First-principles data

orthorhombic TaMn2B4 (No. 71)
functional: WC
magnetization M: 0.53 μB/atom

tetragonal Sr2FeMoO6 (No. 123)
functional: HSE06 hybrid DFT
remark: doubtful
magnetization M: 0.40 μB/atom
expt.: Sr2FeMoO6 (perovskite, Fe/Mo ordered): saturation moment per atom = 0.4 μB (approximate, low temperature, extrapolated to full Fe/Mo order, neutron powder diffraction)

rhombohedral Pt3Te2 (No. 155)
functional: SCAN
cell volume per atom: 20.5 Å^3/atom

tetragonal LaCuAuSn2 (No. 119), using the LaCuAuGe2 cell parameters
functional: r2SCAN meta-GGA
⟨d_NN⟩: 2.689 Å
mean Sn-site bond distance (CN = 5): 2.544 Å

tetragonal IrCo5Ni (No. 107)
functional: DFT (PBEsol)
cell parameter a: 2.537 Å
lattice parameter c: 24.02 Å
D_calc: 11.72 g/cm3
⟨d_NN⟩: 2.453 Å

tetragonal In2WO6 (No. 121)
functional: mTASK
reciprocal of the direction-averaged inverse hole effective mass: 1.438 m_e

1T-NbTe2, uniaxially strained by -2.4% along [11-20]
functional: r2SCAN+D3(BJ)
N(E) within ~0.2 eV of E_F: 0.619 states/eV per atom
average band velocity magnitude at E_F: 4.676 10⁵ m/s
energy relative to the unstrained structure: 4.684 meV atom⁻¹
uniaxial normal stress (compression negative): -2.393 GPa

orthorhombic ScTe2 (No. 71), uniaxially strained by +1% along [010]
functional: DFT (PBEsol)
cell volume per atom: 26.1 Å^3/atom

trigonal Co2PtNi3 (No. 156), (0001)-plane biaxial strain: -3.6%
functional: MACE-MPA-0 (machine-learned potential)
cell volume per atom: 11.5 Å^3/atom

Zn4Bi2O (I4/mmm)
functional: r2SCAN meta-GGA
D_calc: 8.364 g/cm3
⟨d_NN⟩: 2.277 Å
cell parameter a: 4.581 Å
lattice parameter c: 13.16 Å
first-shell ⟨d⟩ at the Zn site: 2.188 Å

tetragonal Nb2Si (No. 140)
functional: PET-OMat-S (machine-learned potential)
cell volume per atom: 16.6 Å^3/atom

tetragonal Zr2FePd (No. 123), ferromagnetic alignment
functional: r2SCAN meta-GGA
cell volume per atom: 17.6 Å^3/atom

trigonal Ta2Mo2S7Te (No. 156), uniaxially strained by -1% along [1-100]
functional: r2SCAN+D3(BJ)
N(E) within ~0.4 eV of E_F: 0.350 states/eV per atom
energy relative to the unstrained structure: 1.220 meV atom⁻¹
uniaxial normal stress (compression negative): -1.887 GPa

tetragonal HfMn2AsP (No. 123)
functional: vdW-DF3-opt1
N(E) within ~0.4 eV of E_F: 0.804 states/eV per atom

La2Cu2AlGa5 (Amm2), -1.2% uniaxial strain along [001]
functional: r2SCAN meta-GGA
cell parameter a: 6.103 Å
unit cell dimension b: 6.094 Å
lattice parameter c: 10.27 Å
D_calc: 6.790 g/cm3
⟨d_NN⟩: 2.583 Å
shortest bond length from Al to its first coordination sphere: 2.407 Å

HfTi2Cr2N5 (R3m)
functional: HSE12
magnetization M: 0.53 μB/atom

orthorhombic Fe7Pt (No. 47)
functional: DFT (PBEsol)
v_L (polycrystal): 5.421 km/s
transverse elastic wave velocity in the polycrystal: 2.856 km/s
elastic-constant Debye temperature T_D: 417.5 K

orthorhombic NiAuSn8 (No. 21), under biaxial strain of -3% in the (001) plane, other dimensions fixed
functional: r2SCAN meta-GGA
N(E) within ~0.2 eV of E_F: 0.348 states/eV per atom
mean in-plane stress (negative in compression): -5.709 GPa

tetragonal MgScGa6 (No. 123)
functional: DFT (PBEsol)
N(E) within ~0.2 eV of E_F: 0.480 states/eV per atom

tetragonal Cd2Zn3Se5 (No. 119), (001)-plane biaxial strain: +1.2%
functional: r2SCAN+D3(BJ)
cell volume per atom: 24.8 Å^3/atom

cubic In2CoSn (No. 216)
functional: HSE06 hybrid DFT
calculated E_g: 0.00 eV

trigonal VTi3S4Te4 (No. 156)
functional: HSE06 hybrid DFT
remark: doubtful: it includes the strain energy of another functional's geometry
E_form: -1.07 eV atom⁻¹

tetragonal CoPt12Pd3 (No. 123)
functional: EAM (force field)
softest optical mode frequency at q = 0 (negative if unstable): 42.67 cm-1

monoclinic Zn2Bi2O7 (No. 12), using the Zn2V2O7 cell parameters
functional: HSE06 hybrid DFT
calculated lowest direct band-gap energy E_dir: 1.523 eV

monoclinic KRbCd2Ru2Cl12 (No. 5)
functional: DFT (PBEsol)
magnetization M: 0.11 μB/atom

rhombohedral HfZrAl2N4 (No. 160)
functional: N12
N(E) within ~0.2 eV of E_F: 0.120 states/eV per atom

tetragonal KAlSiO4 (No. 82), (001)-plane biaxial strain: -1%
functional: PET-MAD-S 1.6 (machine-learned potential)
cell volume per atom: 15.1 Å^3/atom
expt.: unstrained KAlSiO4 (P63): volume = 14.32 Å³/atom (diffraction)

orthorhombic Mn5Hg (No. 65)
functional: MACE-MPA-0 (machine-learned potential)
Hill shear modulus: 58.59 GPa
Young's modulus E in the Hill approximation: 149.0 GPa
Poisson's ratio (Hill): 0.272
v_L (polycrystal): 4.358 km/s
transverse elastic wave velocity in the polycrystal: 2.439 km/s
elastic-constant Debye temperature T_D: 340.7 K

trigonal SrPbZn2O2S2 (No. 156), uniaxially strained by -2.4% along [11-20]
functional: HSE06 hybrid DFT
calculated E_g: 3.33 eV

tetragonal LiMnAs (No. 129), under biaxial strain of +1% in the (100) plane, other dimensions fixed
functional: DFT (PBEsol)
⟨d_NN⟩: 2.525 Å
shortest bond length from Mn to its first coordination sphere: 2.478 Å
first-shell Mn bond distance (max.): 2.483 Å

Ba2GaNbO6 (P4/mmm), -2.4% uniaxial strain along [100], other dimensions held
functional: DFT (PBEsol)
remark: doubtful
effective mass of electrons: 0.41 m_e

rhombohedral TiRuNiSi3 (No. 160)
functional: DFT (PBEsol)
cell volume per atom: 14.5 Å^3/atom